First-principles data

Compound; Symmetry; System; Theory; Remark; Result; experiment
HfCuGe; P4/nmm; -; HSE06; -; density of states within about 0.2 eV of the Fermi level 0.263 states/eV per atom; -
In₃AsS₂; C2/m; -; r2SCAN; -; volume 22 Å³ per atom; -
Gd₃ScC; Pm3̄m; in the unit cell of Gd₃ScO; PBEsol; -; "mean distance to the nearest neighbour 2.613 Å; mean distance from the C site to its 6 nearest neighbours 2.413 Å"; -
Hf2TiZr6Ag3; Cmmm; +3% biaxial strain in the (001) plane; AM05; -; computed band gap 0.0 eV; -
TaVSn; Imma; in the unit cell of TaVGa; rVV10; -; computed band gap 0.0 eV; -
BaPbWO₆; P312; -; MS1; -; formation energy -2.0 eV per atom; -
K₂ScCl₅; P4/mmm; -; SCAN+rVV10; doubtful; electron effective mass 2.54 electron masses; -
YNiB₂; Amm2; 6 GPa; r2SCAN; -; "density of states within about 0.2 eV of the Fermi level 0.582 states/eV per atom; mean Fermi velocity 2.822 10⁵ m/s"; -
RhNiHg2; P4/mmm; -; MACE-MPA-0 (machine-learned potential); doubtful: it relaxed to a cell whose proportions differ from the given one's by over 8%; lowest optical phonon at the zone centre (negative if imaginary) 49.18 cm⁻¹; -
La₂VNiO₆; R3̄; -; HSE06; not the ground state; magnetic moment 0.3 μB per atom; -
Mo₆IrPt; P4/mmm; -; PBEsol; -; volume 15 Å³ per atom; -
RbSnAs; R3m; -; PBEsol; -; elastic Debye temperature 196.5 K; -
TiMo₂; Fmmm; -; r2SCAN; without LO-TO splitting; highest zone-center phonon 246 cm⁻¹; -
ScAgSeTe; R-3m; -; LDA; -; volume 23 Å³ per atom; -
GaBNAs; P6̄m2; (0001) in-plane biaxial strain of +1%; r2SCAN+D3(BJ); -; strain normal to the (0001) plane -0.052 %; -
Cd₂Zn₂S₃Te; P3m1; -; PBEsol; -; volume 24 Å³ per atom; -
orthorhombic ZnSiN₂; -; (001) in-plane biaxial strain of +1%; r2SCAN; -; volume 10 Å³ per atom; -
chalcopyrite ZnSnAs₂; -; (001) in-plane biaxial strain of -1%; HSE06; without LO-TO splitting; highest zone-center phonon 241 cm⁻¹; -
InGa₂N₃; P3m1; -; SevenNet-l3i5 (machine-learned potential); -; volume 13 Å³ per atom; -
MgV₂O₆; C2/m; (010) in-plane biaxial strain of -2.4%; PBEsol; without LO-TO splitting; highest zone-center phonon 1005 cm⁻¹; unstrained MgV2O6 (monoclinic brannerite-type, C2/m): highest zone-centre phonon 922 cm⁻¹ (powder, 300 K, Raman)
TaNbP2; Pmm2; -; HSE06; -; density of states within about 0.2 eV of the Fermi level 0.068 states/eV per atom; -
Ru₂Cu₂Zn₃Cd; Fmmm; under biaxial strain of +2% in the (001) plane, other dimensions fixed; AM05; -; computed band gap 0.0 eV; -
Nb₂O₅; Ama2; -; HSE06; -; highest zone-centre vibration of the computed cell 1042 cm⁻¹; -
Ba2OsBiO6; R-3; at 6 GPa; r2SCAN; not the ground state; magnetic moment 0.3 μB per atom; -